r2SCAN meta-GGA gives half-Heusler LiInSn a structural energy difference, ZrBeSi prototype minus this structure of 92 meV atom⁻¹.
r2SCAN meta-GGA gives the (210) surface of orthorhombic MnCoSi (Pnma) a specific surface energy of 2.12 J/m2.
HSE06 hybrid DFT predicts that V3MoO6 (#155) has a calculated energy gap of 0.65 eV.
r2SCAN meta-GGA predicts that Zr3Ir (#121) has a net spin moment of 0.06 μB per atom.
r2SCAN meta-GGA predicts that ilmenite sodium antimonate has a shear modulus G of 42 GPa and a modulus of elasticity of 108 GPa.
r2SCAN meta-GGA predicts that the (013) surface of MnFeGa (Pnma) has a specific surface energy of 1.82 J/m2.
HSE06 hybrid DFT predicts that pyrochlore yttrium dititanate has a calculated energy gap of 4.55 eV.
HSE06 hybrid DFT predicts that scandium zirconate (#2) has a calculated minimum direct band gap of 5.87 eV.
r2SCAN+rVV10 predicts that a (001)-oriented ZnSnSbP surface (#24) has an IP of 4.99 eV.
r2SCAN meta-GGA gives CaGe2O5 (#55) an enthalpy of formation of -2.29 eV/atom.
HSE06 hybrid DFT gives SbB3O6 (#5) a calculated energy gap of 5.32 eV.
r2SCAN meta-GGA predicts that Mg3BiSb (P3m1) has a bulk modulus of 43 GPa.
G0W0@r2SCAN predicts that Sb2(SO3)2(SO4) (#15) has a minimum direct band gap Eg (G0W0 on r2SCAN) of 6.40 eV and a ΔEg (direct minus fundamental, G0W0 from r²SCAN) of 0.05 eV.
r2SCAN+U+rVV10 gives tavorite-type lithium vanadium fluorophosphate an enthalpy of formation of -2.73 eV/atom.
r2SCAN meta-GGA gives Hf2TiN3 (I4/mmm) a shear modulus G of 167.7 GPa and a modulus of elasticity of 418 GPa.
r2SCAN meta-GGA predicts that Fe5NiB2 (#140) has a highest magnetic moment on any atom of 2.61 μB, a saturation magnetisation μ_0M_s of 1.92 T, an unsigned degree of spin polarisation at EF of 44 % and an energy gain of the FM state over the most stable alternative spin configuration of 173 meV per magnetic atom.
r2SCAN meta-GGA predicts that Y3In5O12 (#230) has a cell volume per atom of 13.7 Å^3/atom.
HSE06 hybrid DFT predicts that Fe8O9 (#1) has a cell volume per atom of 10.2 Å^3/atom.
r2SCAN meta-GGA gives ThPt2 (#139) a calculated energy gap of 0.00 eV. Experiment gives it a band gap of 0 eV (metallic, no gap).
r2SCAN meta-GGA predicts that a (301)-oriented Ta2CoB2 surface (#127) has a specific surface energy of 3.34 J/m2.
the RPA on formation and cohesion (on r2SCAN's orbitals) predicts that Heusler ScPd2Ga has an E_coh (RPA) of 4.36 eV/atom and a formation energy in the random phase approximation of -0.905 eV/atom.
HSE06 hybrid DFT predicts that SbTeBr (#156) has a calculated minimum direct band gap of 1.26 eV.
r2SCAN meta-GGA predicts that the (10-10) surface of LiFeAlH6 (P63) (no spin) has a specific surface energy of 0.76 J/m2.
r2SCAN meta-GGA predicts that the (010) surface of Ni4GeB (C2/c) (no spin) has a specific surface energy of 1.43 J/m2.